monoclinic lithium metavanadate | DFT-HSE06 | calculated E_gap: 4.7 eV; vs measured: band gap = 3.1 eV (powder, 295 K, diffuse reflectance)
Ti2NbSn(210) (space group P4_2/mmc) | DFT-r2SCAN | WF: 4.1 eV
SrCo5P3 (space group Cmcm) | DFT-r2SCAN (remark: the magnetic order is undecided) | net spin moment: 0.0 μB per atom
Mo9Si (space group P2_1/c) | DFT-r2SCAN | formation energy: -0.1 eV per atom